formula, symmetry, case, method, calculated bandgap [eV], measured
chlorine (Cl), "Cmce, orthorhombic", -, DD-RSH-CAM, 6.6, -
scheelite-type calcium molybdate, "I41/a, tetragonal", (001) in-plane biaxial strain of +1%, HSE06@PBE, 5.2, "unstrained CaMoO4 (tetragonal scheelite, I41/a): band gap 4.5 eV (single crystal, optical absorption)"